First-principles data

| Compound | Space group | System | lab value | Theory | Remark | Result |
|---|---|---|---|---|---|---|
| ScGd | Pm-3m | on the lattice of AgGd | - | DFT-LDA | - | calculated band gap 0.00 eV |
| Cu2PdH2 | I4/mmm | on the lattice of Li2PdH2 | - | WC | - | density of states within about 0.2 eV of the Fermi level 0.237 states/eV per atom |
| tetragonal ordered KCl0.2Br0.8 | I4/mmm | - | - | SevenNet-l3i5 (machine-learned potential) | - | lowest optical phonon at the zone centre (negative if imaginary) 25.64 cm⁻¹ |
| tetragonal rutile SnO2 | - | +1.2% shear, axes [001] and [100] | unstrained SnO2 (P42/mnm): band gap = 3.54 eV | HSE06@PBE | - | calculated band gap 2.72 eV |
| rock-salt SrTe | Fm-3m | -2.4% [001] uniaxial strain | - | rSCAN | - | volume 37.0 Å³ per atom |
| SnPbSSe | - | sheet | - | hybrid DFT (HSE06) | - | calculated smallest direct gap 1.238 eV |
| fluorite-type PtAl2 | Fm-3m | - | - | MS2 | - | density of states within about 0.2 eV of the Fermi level 0.389 states/eV per atom; mean Fermi velocity 10.06 10⁵ m/s |
| rhombohedral Cu3Au | R-3m | - | Cu3Au (Pm-3m): volume = 13.08 Å³/atom (diffraction) | PET-OMat-S (machine-learned potential) | - | volume 13.7 Å³ per atom |
| cubic perovskite ZrPbO3 | - | - | - | DFT (r2SCAN) | - | mean electron effective mass 0.29 electron masses |
| PbTiO3 | R3m | on the lattice of BaTiO3 | - | hybrid DFT (HSE06) | - | calculated smallest direct gap 3.942 eV |
| pyrochlore Bi2Sn2O7 | Fd-3m | at 3 GPa | Bi2Sn2O7 (phase not stated) at ambient pressure: optical gap = 2.75 eV (Tauc plot, hydrothermal powder, UV-vis diffuse reflectance) | HSE06@PBE | - | calculated band gap 3.84 eV |
| HgTe | P3221 | +1% biaxial strain in the (0001) plane, other dimensions held | unstrained HgTe (F-43m): band gap = 0 eV (a semimetal, at an unstated temperature) | hybrid DFT (HSE06) | - | calculated band gap 1.28 eV |
| tetragonal Zr2PbBaO6 | I-42m | - | - | RPBE | doubtful | mean electron effective mass 0.49 electron masses |
| Cr2F5 | C2/c | -1.5% uniaxial strain along [010] | - | PET-OMat-S (machine-learned potential) | - | energy relative to the unstrained cell 1.282 meV/atom; uniaxial stress, positive in tension -1.962 GPa |
| orthorhombic TiCoTlO4 | Pnma | - | - | PBE+U | - | net magnetic moment 0.00 μB per atom |
| zinc-blende AlP | F-43m | - | - | PET-MAD-S 1.6+D3(BJ) (machine-learned potential) | - | volume 20.2 Å³ per atom |